With LDA, we obtain for orthorhombic Sr2OBr2 (Ibam, no. 72) an electron band mass of 0.32 m0. Calculations on tetragonal CoSc2 (I4/mcm, no. 140) with HSE yield a lowest ω_opt(Γ) (< 0 if imaginary) of 124.1 cm^-1. Calculations on In5As4Sb (I-4m2) with r²SCAN yield a unit-cell parameter a of 4.390 Å, a unit-cell edge length c of 30.91 Å, a mass per unit volume of 5.549 g/cm³ and a nearest-neighbor distance averaged over all atoms of 2.672 Å. With GGA-PBEsol, we obtain for NaCuF2 (R-3m) a lowest ω_opt(Γ) (< 0 if imaginary) of 137.8 cm^-1. With WC, we obtain for tetragonal Y2ZnAl (P4/mmm, no. 123) a density of states N(E) averaged over approximately E_F ± 0.2 eV of 0.610 states/eV per atom and a ⟨v_F⟩ of 3.527 10⁵ m/s. With PET-OMat-S (machine-learned potential), we obtain for tetragonal MgRuNi2C (P4/mmm, no. 123) a lowest ω_opt(Γ) (< 0 if imaginary) of 145.1 cm^-1. Calculations on Ga3PAsBi (Imm2) (on the lattice of Ga3PAsSb) with HSEsol yield a theoretical band gap E_g of 0.46 eV. Calculations on PbHgSeTe (P-6m2) with LDA (remark: doubtful: it includes the strain energy of another functional's geometry) yield a formation energy per atom of -0.10 eV per atom. Calculations on cubic ScAgCuSn (F-43m, no. 216) with r2SCAN+rVV10 yield a density of states N(E) averaged over approximately E_F ± 0.2 eV of 0.297 states/eV per atom and a ⟨v_F⟩ of 8.066 10⁵ m/s. With LDA, we obtain for MnC2N2SeS (Cm) (remark: not the ground state) a magnetization M of 0.71 Bohr magnetons per atom. With HSE12, we obtain for trigonal Mg3Hg3Se4Te2 (P3m1, no. 156) a theoretical band gap E_g of 0.65 eV. With TPSS, we obtain for tetragonal Fe6AlGaSi4 (I4/mmm, no. 139) (remark: doubtful: it includes the strain energy of another functional's geometry) a formation energy per atom of -0.51 eV per atom. With PET-OMat-S (machine-learned potential), we obtain for wurtzite-derived Mg2PN3 (-2% biaxial strain in the (100) plane) a V/N of 10.8 Å³/atom. When unstrained Mg2PN3 (Cmc21) is measured, the volume is 10.87 Å³/atom (diffraction). With PET-OMat-S (machine-learned potential), we obtain for tetragonal Ba2SrCa7Cd2 (I4mm, no. 107) a stiffness matrix element C44 of 12.22 GPa, a ν_H of 0.266, an aggregate compressional wave velocity V_P of 3.106 km s⁻¹, a polycrystalline shear wave velocity of 1.755 km s⁻¹ and an elastic Debye temperature θ_D of 167.2 K. Calculations on trigonal HgGeS (P3m1, no. 156) (+2.4% biaxial strain in the (0001) plane) with LDA (remark: doubtful: it relaxed to a cell whose proportions differ from the given one's by over 8%) yield a lowest ω_opt(Γ) (< 0 if imaginary) of 40.01 cm^-1. With HLE16, we obtain for monoclinic ordered Ge0.25Si0.75 (Cm, no. 8) a theoretical minimum vertical band gap of 1.610 eV. Calculations on stannite Ag2ZnSnS4 (-0.5% biaxial strain in the (110) plane) with vdW-DF3-opt1 yield a V/N of 22.4 Å³/atom. With r2SCAN0, we obtain for triclinic AlClBr2 (P1, no. 1) a theoretical band gap E_g of 6.26 eV. Calculations on cubic Sc4O (Pm-3m, no. 221) with HSE yield a theoretical band gap E_g of 0.00 eV. With GGA-PBEsol, we obtain for orthorhombic NiGe (+2% uniaxial strain along [001], other dimensions held) a theoretical band gap E_g of 0.00 eV. With MACE-MPA-0 (machine-learned potential), we obtain for tetragonal Hf2CO (P4/mmm, no. 123) (remark: without LO-TO splitting) a highest optical phonon frequency at Γ of 457 cm^-1. Calculations on LaCuGa6 (P4/mmm) with r2SCAN+SOC yield a density of states N(E) averaged over approximately E_F ± 0.2 eV of 0.206 states/eV per atom. With GGA-PBEsol, we obtain for Pb6Se5 (C2/m) a polycrystalline shear wave velocity of 1.411 km s⁻¹ and an elastic Debye temperature θ_D of 152.3 K. With r²SCAN, we obtain for orthorhombic In4PBiSb2 (Amm2, no. 38) a lowest ω_opt(Γ) (< 0 if imaginary) of 21.19 cm^-1. With r²SCAN, we obtain for trigonal NbMo7C4 (P3m1, no. 156) a density of states N(E) averaged over approximately E_F ± 0.4 eV of 0.436 states/eV per atom, an ω_max(Γ) of the simulation cell of 662.5 cm^-1 and a mixing energy relative to Mo2C and Nb2C in the P-3m1 structure of -18.05 meV/atom. Calculations on tetragonal WAl (P4/nmm, no. 129) with GW (G₀W₀@PBEsol) yield a theoretical band gap E_g of 0.00 eV. Calculations on hexagonal Ti2Sn (P63/mmc, no. 194) with r²SCAN yield a formation energy per atom of -0.38 eV per atom. Calculations on tetragonal ZnZrNi2 (P4/mmm, no. 123) with HSE yield a theoretical band gap E_g of 0.00 eV. Calculations on trigonal YHf2N3 (P-3m1, no. 164) (+1% uniaxial strain along [0001]) with GGA-PBEsol (remark: without LO-TO splitting) yield a highest optical phonon frequency at Γ of 529 cm^-1. Calculations on cubic TiTaMnNi (F-43m, no. 216) (+1% biaxial strain in the (001) plane, other dimensions held) with HSE yield a lowest ω_opt(Γ) (< 0 if imaginary) of 156.1 cm^-1. Calculations on FrLi3S2 (P-3m1) with PET-MAD-S 1.6 (machine-learned potential) yield a formation energy per atom of -1.13 eV per atom. With rVV10, we obtain for trigonal ZrMoSeTe3 (P3m1, no. 156) a bulk modulus B_0 of 37 GPa.